Q: What does PET-OMat-S (machine-learned potential) give for NbCrNaS4 in P2/m?
A: The G_VRH is 23.08 GPa, the Young's modulus (Voigt–Reuss–Hill average) is 58.38 GPa, the Poisson's ratio (Voigt–Reuss–Hill average) is 0.265, the longitudinal wave velocity of the polycrystalline aggregate is 4.630 km s⁻¹, the vt (polycrystal) is 2.619 km s⁻¹ and the Debye temperature from elastic constants is 314.9 K.

Task: estimate the rev-vdW-DF2 result for CuCoTe3 in C2/m (-2% biaxial strain in the (001) plane).
Answer: longest Co–neighbour distance in the first coordination sphere 2.550 Å and out-of-plane strain normal to (001) 2.475 %

Q: What does WC give for AlLiS2 in P3m1 (+1.5% biaxial strain in the (0001) plane)?
A: The E_strained − E_unstrained is 2.564 meV per atom and the mean in-plane normal stress in the tension-positive convention is 1.535 GPa.

Task: estimate the r2SCAN+rVV10 result for a sheet of Sn3S2Se4.
Answer: computed band gap 1.16 eV

Q: What does LDA give for Hg2PBr in R3m (+3% biaxial strain in the (0001) plane)?
A: The computed band gap is 0.00 eV.

Q: What does r2SCAN give for Sn2GeSi3N8 in Pm (-2.4% uniaxial strain along [001])?
A: The me* is 0.35 m_e.

Task: estimate the RPBE result for TiN in P63/mmc.
Answer: near-Fermi-level density of states (DOS, window half-width ≈ 0.2 eV) 0.387 states/eV per atom

Task: estimate the PBEsol result for Co8Nb3Ta in P3m1 (no spin).
Answer: near-Fermi-level density of states (DOS, window half-width ≈ 0.4 eV) 1.482 states/eV per atom and energy relative to the ferromagnetically initialized state 0.75 meV per Co atom

Task: estimate the AM05 result for Ti8C5 in R-3m (-2.25% biaxial strain in the (0001) plane).
Answer: computed band gap 0.00 eV

Task: estimate the PBE result for MnP-type NiSi in Pnma (-2% biaxial strain in the (001) plane).
Answer: V/N 12.0 Å³/atom
In experiments on unstrained NiSi (Pnma), the volume is 12.09 Å³/atom (diffraction).

Task: estimate the rev-vdW-DF2 result for NbInPb2O6 in Pmm2.
Answer: V/N 15.2 Å³/atom

Q: What does vdW-DF2 give for hexagonal Li3P in P63/mmc?
A: The V/N is 15.5 Å³/atom.
Experiment gives Li3P (P63/mmc) a volume of 14.63 Å³/atom (167 K, diffraction).

Q: What does PBE+D3 give for SbI3Cl8 in P-1 (+1% uniaxial strain along [100])?
A: The V/N is 33.5 Å³/atom.
When unstrained SbI3Cl8 (P-1) is measured, the volume is 31.29 Å³/atom (diffraction).

Q: What does GFN1-xTB (tight binding) give for Si6Ge5Sn in Cm (+3% shear strain between [010] and [100]) (remark: doubtful: the gap is so narrow that the bands may be crossed or inverted)?
A: The computed band gap is 0.11 eV.

Q: What does PET-OMat-S (machine-learned potential) give for Zr4CN3 in R-3m (+1.2% biaxial strain in the (0001) plane)?
A: The E_strained − E_unstrained is 4.693 meV per atom and the mean in-plane normal stress in the tension-positive convention is 5.040 GPa.

Task: estimate the LDA result for ScGe2SbS5 in P3m1.
Answer: me* 0.76 m_e

Q: What does PBEsol give for In3GaP4 in I422?
A: The near-Fermi-level density of states (DOS, window half-width ≈ 0.2 eV) is 0.533 states/eV per atom.

Q: What does PBEsol give for SiGe5N8 in Pm (+1.5% shear strain between [010] and [001])?
A: The E_strained − E_unstrained is 0.597 meV per atom and the stress in shear is 1.056 GPa.

Q: What does PBEsol give for Ga2Pb2Au in Aea2 (on the lattice of AuPb2Sn2)?
A: The near-Fermi-level density of states (DOS, window half-width ≈ 0.2 eV) is 0.505 states/eV per atom.

Task: estimate the PBEsol result for GeSi5 in P-3m1.
Answer: computed direct band gap 0.723 eV

Task: estimate the PBEsol result for InGaAlN3 in Cmc21 (+1.5% biaxial strain in the (010) plane, other dimensions held).
Answer: nearest-neighbor distance averaged over all atoms 1.953 Å, d_min(In–first shell) 2.129 Å and longest In–neighbour distance in the first coordination sphere 2.182 Å

Task: estimate the r2SCAN result for BeZrSi in P63/mmc (-1.5% biaxial strain in the (10-10) plane).
Answer: unit-cell parameter c 7.140 Å, density 5.000 g cm⁻³, nearest-neighbor distance averaged over all atoms 2.351 Å, d_min(Zr–first shell) 2.774 Å, longest Zr–neighbour distance in the first coordination sphere 2.821 Å and out-of-plane strain normal to (10-10) 0.756 %
Experiment gives unstrained BeZrSi (filled NiAs type, P63/mmc) a = 3.71, c = 7.19 Å (X-ray diffraction) and a density of 4.95 g/cm³ (X-ray diffraction).

Task: estimate the MACE-MPA-0 (machine-learned potential) result for Cu3Ni2 in C2/m (-1% uniaxial strain along [100]).
Answer: V/N 11.5 Å³/atom

Task: estimate the PET-OMAD-S+D3(BJ) (machine-learned potential) result for GaInSe2 in P-3m1.
Answer: V/N 25.2 Å³/atom

Q: What does SCAN give for Ni2CoRu2Si10 in R3m (at 8 GPa)?
A: The near-Fermi-level density of states (DOS, window half-width ≈ 0.4 eV) is 0.295 states/eV per atom.

Task: estimate the MEAM (force field) result for B2 FeCo (remark: without LO-TO splitting).
Answer: highest-frequency Γ mode without LO–TO splitting 287 cm^-1

Task: estimate the PBE result for SnAu2MnY in P42/mnm.
Answer: lattice parameter along the a axis 7.779 Å and unit-cell parameter c 7.057 Å

Q: What does PBEsol give for TiPbCSn in P3m1 (at 2 GPa)?
A: The dilatation ΔV/V is -2.642 %.

Task: estimate the PBE+D3(BJ) result for ZrHf3Se5Te3 in Pm.
Answer: d_min(Hf–first shell) 2.651 Å and longest Hf–neighbour distance in the first coordination sphere 2.883 Å

Q: What does HSEsol give for TiHfCs4Cl12 in R-3m (at 4 GPa)?
A: The computed band gap is 3.58 eV.

Q: What does PBEsol give for Al2GaSc2N5 in R-3m?
A: The hole effective mass mh* harmonically averaged over directions is 0.575 m_e, the G_VRH is 161.5 GPa, the Young's modulus (Voigt–Reuss–Hill average) is 392.9 GPa, the elastic constant C11 is 470.4 GPa and the elastic constant C12 is 127.2 GPa.

Task: estimate the revPBE result for AlPt in R-3m (remark: doubtful: it includes the strain energy of another functional's geometry).
Answer: energy relative to the P213 phase 252.7 meV per atom